First-principles data

Hg₄TeSeS₂ [I4̄2m, no. 121] | r2SCAN+rVV10 | volume 28.6 A^3/atom
CdBe₃S₄ [P2₁, no. 4] | HSE | calculated VBM–CBM gap 4.55 eV
Mg₄Co₇Ge [Amm2, no. 38] | r²SCAN | shear modulus G 59 GPa | elastic modulus 152 GPa
LiGaTi2N4 [I-4], Al on Ti's site | derived from HSE06, and from the study of a defect (r2SCAN, against HSE06's band edges) | energy distance of the dopant acceptor level from the valence or conduction band edge, whichever is closer 0.99 eV
CsBa₃O(N₃)₂F₃ [C2/m, no. 12], (001) face | r2SCAN+rVV10 (remark: from the mean of two faces 0.3 eV apart; about 1.0 eV less on a face of like energy) | VBM depth below vacuum (semi-local functional) 5.14 eV | electron affinity at the semilocal level 2.08 eV
Na₂Tl₅Ag₃Mg₂Hg₂S₁₄ [C2/m, no. 12], (801̄) face | r²SCAN | surface energy γ 0.29 J/m²
ErPt₂ [Fd3̄m, no. 227], (110) face | r²SCAN | surface energy γ 1.54 J/m²
Sc₃SbTe₃ [P2/m, no. 10] | r2SCAN+rVV10 | bulk modulus B 44 GPa
NaLiCa₂Lu₂Si₂O₈F₄ [P2₁, no. 4], (201̄) face | r²SCAN | surface energy γ 1.04 J/m²
elemental silicon-I | r²SCAN | density ρ 2.31 g cm⁻³ | ΔE vs. competing phases 0 meV atom⁻¹ | atomization energy per atom 4.67 eV/atom; vs experiment: density 2.33 g/cm³ (diamond type), cohesive energy 108 kcal/mol (298 K)
Co₈(TeO₄)(SO₄)₇ [Cmm2, no. 35] | HSE (remark: the magnetic order is undecided) | magnetic moment 0.00 μB/atom
Ag₂₄BiO₄(PO₄)₇ [I23, no. 197], (110) face | r²SCAN | surface energy γ 0.48 J/m²
KBiSe2 [C2/c] | r2SCAN+rVV10 | volume 32.3 A^3/atom; vs experiment: KBiSe2 (R-3m): volume 30.22 Å³/atom (298 K, diffraction)
Ba₃InO [Imma, no. 74] | r²SCAN | density ρ 5.40 g cm⁻³ | ΔE vs. competing phases -25 meV atom⁻¹ | atomization energy per atom 3.67 eV/atom | DOS at the Fermi level 0.67 per eV per atom
KY2SbTe2 [P-3m1], (01-13) surface | r2SCAN+rVV10 | surface energy γ 0.52 J/m²
CsMg2BiTe [Pnma] | HSE06+D3 | calculated VBM–CBM gap 1.51 eV
Cs₂HfO₂(O₂) [C2/c, no. 15] | r²SCAN | magnetic moment 0.00 μB/atom
Hf₂N₂Te [P4₂/nmc, no. 137] | r²SCAN | volume 19.1 A^3/atom
Ti₉Ru₁₅Ge₈ [P4₂/nnm, no. 134] | r²SCAN (remark: the magnetic order is undecided) | magnetic moment 0.00 μB/atom
HgTe₂ [Pnnm, no. 58] | r2SCAN+rVV10 | formation energy per atom 0.03 eV/atom
YRh₃ [P6₃/mmc, no. 194], (101̄0) face | r²SCAN (remark: on (10−10), next to Rh and Y) | r2SCAN E_act for surface dissociation of N₂ (gas-phase initial state) 0.35 eV | DFT-r2SCAN reaction barrier for N₂ dissociation from the adsorbed molecular precursor 1.70 eV | TS energy for N₂ bond scission calculated with the r2SCAN meta-GGA 0.35 eV | r2SCAN energy of N₂ fragments coadsorbed on neighboring sites 0.25 eV
Ag₃Ni₂O₆ [P6₃/mcm, no. 193] | r²SCAN | volume 11.6 A^3/atom
ScOs₅Al₇ [I4mm, no. 107] | r²SCAN | average vacancy-set energy 2.25 eV
CaAgTlIn [Pmma], pair: In Tl | a learned potential | energy cost of the most favorable two-atom site exchange from a machine learning interatomic potential, in cells relaxed by that potential and not by DFT -0.01 eV | machine-learned potential energy difference, lowest competing ordering minus the given structure, in cells relaxed by that potential and not by DFT (smallest cells, or any size if clearly below that structure) -4 meV atom⁻¹
KCa₄Hg₂TlC₁₆ [C2/m, no. 12] | r2SCAN+rVV10 | dominant facet family's share of the equilibrium crystal shape (ECS) area 66 % | Wulff shape elongation 1.04 | sphericity of the equilibrium crystal shape 0.66
Ca₂CdO₃ [Cmcm, no. 63] | r²SCAN | bulk modulus B 100 GPa
marcasite lithium superoxide | r2SCANh | magnetic moment 0.00 μB/atom
NbXeF₇ [P1̄, no. 2] | a fit to the RPA's screening (on r2SCAN's bands) | inverse range of the dielectric screening 1.32 Å⁻¹
EuAg₂NiC₁₆N₁₂ [Pm, no. 6] | r2SCAN+rVV10 | density ρ 2.84 g cm⁻³ | ΔE vs. competing phases 490 meV atom⁻¹ | atomization energy per atom 5.72 eV/atom
HfGeO₄ (hafnium germanate) [P2₁/c, no. 14] | G0W0@r2SCAN (with r2SCAN's spin-orbit coupling added) | calculated spin-orbit-corrected G0W0 minimum direct gap 5.85 eV | calculated difference between the direct and fundamental band gaps (G0W0+SOC) 0.00 eV
Pd₂Cd₃ [Immm, no. 71] | r2SCAN+rVV10 | shear modulus G 28 GPa | elastic modulus 77 GPa
Zn₃Mo₂O₉ [P2₁/m, no. 11] | derived from HSE06, and from the study of self-trapping (r2SCAN, with the carrier's self-interaction removed), with any spin-orbit correction | calculated separation of the self-trapped hole level from the CBM (any SOC correction included in the gap) 3.57 eV